DFT results

SevenNet-0 (machine-learned potential) run on tetragonal Sn2GeSiO8 (space group I-4) finished: softest optical mode frequency at q = 0 (negative if unstable) = 91.59 1/cm
PBEsol+DMFT run on hexagonal CrSe (space group P63/mmc) finished: highest long-lived on-site d-electron moment in the paramagnetic (PM) phase = 3.779 Bohr magnetons, maximum instantaneous local moment of a d shell = 3.947 Bohr magnetons
GGA-PBEsol run on orthorhombic Co6Fe3Al2In (space group Immm), -2.25% axial strain along [100] at fixed cross-section finished: average nearest-neighbour interatomic distance = 2.406 angstrom, shortest bond length from In to its first coordination sphere = 2.500 angstrom, longest In bond length in the first coordination shell = 2.874 angstrom
optB88-vdW run on trigonal PoBiBr (space group P3m1) finished: CBM effective mass = 0.13 m₀
r²SCAN run on hexagonal Mo2CrN (space group P63/mmc) finished: average DOS within approximately ±0.2 eV of the Fermi level = 0.592 states/eV per atom, near-EF spin polarization = 50.23 %, largest on-site spin moment = 3.104 Bohr magnetons
HSE run on tetragonal AgCu (space group P4/mmm), +1% [100] uniaxial strain finished: theoretical band gap Eg = 0.00 eV
r²SCAN run on tetragonal HfCrIr6 (space group P4/mmm) finished: formation energy from the elements = -0.53 eV/atom
HSE06+D3 run on Ta2O5 (space group P-1) finished: theoretical direct band gap = 5.189 eV [experiment: Ta2O5 (Amm2): band gap 4.0 eV (powder, diffuse reflectance)]
MACE-MPA-0 (machine-learned potential) run on orthorhombic AlBiS (space group Cmc21), -3% (001) biaxial strain, out-of-plane dimension fixed finished: strain-induced change in total energy = 15.63 meV/atom, average in-plane stress (σxx + σyy)/2 (tensile > 0) = -3.295 GPa
GGA-PBEsol run on tetragonal ordered Cr2In0.5Ga0.5 (space group P4/nmm) (remark: doubtful) finished: average DOS within approximately ±0.4 eV of the Fermi level = 0.793 states/eV per atom, near-EF spin polarization = 2.28 %, largest on-site spin moment = 0.771 Bohr magnetons
r²SCAN run on tetragonal ordered Ge0.9Sn0.1 (space group I-4), ε_biax = -0.8% in the (001) plane finished: unit-cell parameter a = 9.038 angstrom, cell parameter along the c axis = 5.799 angstrom, D_calc = 5.415 g/cc, average nearest-neighbour interatomic distance = 2.468 angstrom, shortest bond length from Ge to its first coordination sphere = 2.450 angstrom, longest Ge bond length in the first coordination shell = 2.616 angstrom
HSEsol+SOC run on Pb3O4 (space group Pbam) finished: theoretical direct band gap = 2.546 eV, hole effective mass mh* harmonically averaged over directions = 0.654 m₀